Computed values

- rhombohedral Sb in R-3m, No. 166: PBE volume 31.5 Å³/atom; vs measured: volume = 29.99 Å³/atom (78 K, diffraction)
- rock-salt HfC in Fm-3m, +1.5% uniaxial strain along [001]: SevenNet-l3i5 (machine-learned potential) lowest optical phonon at the zone centre (negative if imaginary) 265.3 cm⁻¹
- Sc2InBN4 in Cmmm, No. 65: SevenNet-l3i5 (machine-learned potential) (remark: without LO-TO splitting) highest zone-center phonon frequency 633 cm-1
- AlPN2 in P-6m2, No. 187: r2SCAN+rVV10 density of states within about 0.2 eV of the Fermi level 0.366 states/eV per atom, mean Fermi velocity 5.158 10⁵ m/s
- La4Mn3FeSi4 in Pmm2, No. 25, -1.5% biaxial strain in the (001) plane: PBEsol lattice constant a 3.973 Å, lattice constant b 7.906 Å, lattice constant c 7.460 Å, density 6.297 g/cm³, mean distance to the nearest neighbour 2.563 Å, shortest distance from La to its first shell of neighbours 3.007 Å
- ordered Mg0.75Zn0.25O in P3m1, No. 156, -3% biaxial strain in the (11-20) plane: PBEsol mean electron effective mass 0.30 m_e
- CrGa2B2 in Imm2: PBE (remark: doubtful: the gap is so narrow that the bands may be crossed or inverted) theoretical smallest direct gap 0.212 eV
- RuCo2NiSi8 in C2/m, No. 12: PBE lattice constant a 12.86 Å, lattice constant b 3.824 Å, lattice constant c 6.683 Å, density 5.151 g/cm³, mean distance to the nearest neighbour 2.325 Å, β of the conventional cell 99.72 °
- ordered Hf0.5Zr0.5SSe, isolated sheet, +0.75% biaxial strain in its plane: PBE0@PBE theoretical band gap 2.36 eV
- HfTaC2 in P4/mmm, No. 123: PET-OMAD-S (machine-learned potential) shear modulus (Hill average) 168.0 GPa, Young's modulus (Hill average) 416.8 GPa, elastic constant C11 476.5 GPa, elastic constant C12 224.4 GPa, elastic constant C13 95.38 GPa, elastic constant C33 624.6 GPa; vs measured: HfTaC2 (alloy, Fm-3m): Young's modulus = 559.3 GPa
- MgCd3Zn2O6 in Cm, No. 8, +1.6% biaxial strain in the (001) plane: PBE volume 14.5 Å³/atom
- CdZnV2O7 in C2, +0.75% biaxial strain in the (001) plane: LDA longest distance from Zn to its first shell of neighbours 2.129 Å, strain normal to the (001) plane -0.884 %
- Ba3CdP2O in P4/mmm, No. 123: HSE06@PBE theoretical band gap 1.22 eV
- ordered Hf0.25Zr0.25Ti0.5S2 in Cmm2, No. 35, +2% biaxial strain in the (001) plane: MACE-MPA-0 (machine-learned potential) energy relative to the unstrained cell 6.965 meV/atom, mean in-plane stress, positive in tension 2.566 GPa
- BAl3As4 in Amm2, No. 38: PET-MAD-S 1.6 (machine-learned potential) volume 20.5 Å³/atom
- V5Sb3P in P6_3/mcm, No. 193: PBE formation energy -0.12 eV/atom
- VAsCl in Amm2, No. 38: rVV10 (remark: doubtful: it includes the strain energy of another functional's geometry) formation energy -0.48 eV/atom
- P, isolated sheet: PBEsol theoretical band gap 1.87 eV
- Bi2O2Se in I4/mmm, +0.75% uniaxial strain along [001]: PBEsol (remark: without LO-TO splitting) highest zone-center phonon frequency 440 cm-1
- Ce2NiSi3 in P-6m2, No. 187, -1.5% uniaxial strain along [11-20]: SevenNet-l3i5 (machine-learned potential) volume 19.2 Å³/atom
- orthorhombic MgSiN2: CHGNet 0.3.0 (machine-learned potential) volume 10.9 Å³/atom
- Mg2CdCaSe4 in Cm, +3% biaxial strain in the (001) plane: PBE+D3(BJ) mean electron effective mass 0.19 m_e
- ordered Ba0.5Sr0.5ZrO3 in Pm, No. 6: MACE-MPA-0 (machine-learned potential) lowest optical phonon at the zone centre (negative if imaginary) -90.82 cm⁻¹
- W4SSe7 in P3m1, +1.2% uniaxial strain along [1-100]: GFN1-xTB (tight binding) theoretical band gap 1.13 eV